Calculated properties

Formula; Space group; Functional; Bulk elastic modulus [GPa]; observed
B1 LaTe; -; r²SCAN+rVV10; 61; bulk modulus 55 GPa
ZrAsP; #51; r2SCAN; 122; -